Compound & Space group & Case & experiment & Method & Remark & Result \\
\hline
PtNi$_7$ & P$\bar{6}$m2, no. 187 & +0.5% uniaxial strain along [11-20] & - & PBEsol+DMFT & - & largest persistent d-electron local moment in the paramagnet 0.439 μB; maximum equal-time d-shell moment 1.050 μB; quasiparticle mass enhancement 1/Z 2.251 \\
Sc$_3$TiPd$_4$ & I4/mmm, no. 139 & - & - & r2SCAN & - & average DOS within approximately ±0.2 eV of the Fermi level 0.844 states/eV per atom \\
Ta$_5$WMo$_4$ & P4/mmm, no. 123 & - & - & r²SCAN+rVV10 & - & cell volume per atom 17 Å3/atom \\
C$_{18}$H$_{10}$F$_3$NO$_6$S$_4$ & P$\bar{1}$, no. 2 & at 1 GPa & C18H10F3NO6S4 (P-1) at ambient pressure: volume = 11.74 Å³/atom (300 K, diffraction) & HSE06+D3(BJ) & doubtful: the cell isn't fully relaxed & cell volume per atom 11 Å3/atom \\
UAsTe & P4/nmm, no. 129 & - & UAsTe (I4/mmm): ordered moment = 1.59 μB (for U, 4.2 K, neutron powder diffraction) & AM05 & - & average DOS within approximately ±0.2 eV of the Fermi level 2.681 states/eV per atom; spin polarisation of the electronic states near the Fermi level 86.48 %; highest spin moment of any atom 2.094 μB \\
CuAlTe$_2$ & Pmm2, no. 25 & - & CuAlTe2 (I-42d): band gap = 2.06 eV (approximate) & TASK & - & theoretical electronic band gap 1.8 eV \\
CO2 & P42/mnm & at 2 GPa & CO2 (Pa-3) at ambient pressure: volume = 14.82 Å³/atom (150 K, diffraction) & HSE06+D3 & - & cell volume per atom 13 Å3/atom \\
wurtzite MgTe & P63mc & -4.5% uniaxial strain along [11-20], other dimensions held & unstrained MgTe (β, wurtzite, P63mc): band gap = 3.49 eV (direct) & r2SCAN & - & theoretical electronic band gap 3.2 eV \\
Ga$_5$PAs$_4$ & Imm2, no. 44 & +3% biaxial strain in the (001) plane & - & r2SCAN & - & lattice parameter a 4.098 Å; b 20.48 Å; c-axis length 5.470 Å; D$_{calc}$ 4.915 g/cc; nearest-neighbor distance averaged over all atoms 2.444 Å; minimum distance from P to its nearest neighbors 2.393 Å \\
Al2Se3 & Pna21 & - & - & TASK & - & median energy of optical transitions 7.031 eV \\
WCo2 & C2/m & - & - & MS1 & - & theoretical electronic band gap 0.0 eV \\
InAlS$_3$ & Pm$\bar{3}$m, no. 221 & - & - & r2SCAN & - & cell volume per atom 20 Å3/atom \\
Cd$_4$ZnSe$_5$ & I$\bar{4}$, no. 82 & -1.2% biaxial strain in the (001) plane & - & HSE06 & - & cell volume per atom 27 Å3/atom \\
PbSb2O6-type NiSb$_2$O$_6$ & - & at 4.5 GPa & - & HSE06 & - & net magnetization 0.2 μ_B/atom \\
Rh2Pt4In7Sn & Pm & +1.6% uniaxial strain along [100] & - & PET-MAD-S 1.6 (machine-learned potential) & - & energy relative to the unstrained structure 0.964 meV/atom; applied uniaxial stress (σ > 0 for tension) 0.895 GPa \\
HfNbC$_2$ & P4/mmm, no. 123 & - & - & PBEsol+SOC & - & average DOS within approximately ±0.2 eV of the Fermi level 0.308 states/eV per atom; Fermi velocity averaged over the Fermi surface 6.877 10⁵ m/s \\
C4H9N & P21/c & - & volume = 8.26 Å³/atom (205 K, diffraction) & HSE06+D3 & - & cell volume per atom 8 Å3/atom \\
Hg$_2$SO$_4$ & P2/c, no. 13 & -1.2% biaxial strain in the (001) plane & unstrained Hg2SO4 (P2/c): volume = 16.61 Å³/atom (diffraction) & rev-vdW-DF2 & - & cell volume per atom 17 Å3/atom \\
PbGe3O8 & C2/m & -0.8% uniaxial strain along [010] & - & r2SCAN & - & maximum first-shell bond length around lead 2.146 Å; mean transverse normal strain 0.297 % \\
cubic SrSnO$_3$ & - & +3% biaxial strain in the (111) plane, other dimensions held & - & HSE06 & - & average electron effective mass 0.20 mₑ \\
CrOsCo$_4$Al$_2$ & R$\bar{3}$m, no. 166 & - & - & PBEsol & - & E$_f$ -0.1 eV atom⁻¹ \\
Pb$_2$Cd$_2$HgSe$_5$ & Cm, no. 8 & - & - & r2SCAN & - & cell volume per atom 32 Å3/atom \\
Ba$_4$CaO$_5$ & I4/m, no. 87 & - & - & PBEsol & - & elastic constant C$_{13}$ 47.81 GPa; elastic constant C$_{33}$ 133.2 GPa; elastic constant C$_{44}$ 36.52 GPa; isotropic Poisson ratio (VRH) 0.283; longitudinal sound speed in the polycrystalline material 4.766 km/s; polycrystalline shear wave velocity 2.621 km/s \\
La$_3$Au$_3$Bi$_4$ & I$\bar{4}$3d, no. 220 & at 2 GPa & - & PBEsol & - & cell volume per atom 26 Å3/atom \\